{"compound": "4H-Ge", "system": "starting from the P63/mmc structure", "method": "GFN1-xTB (tight binding)", "atomic volume [Å3/atom]": 24.4, "measured": "Ge (Fd-3m): volume = 22.63 Å³/atom (298 K, diffraction)"}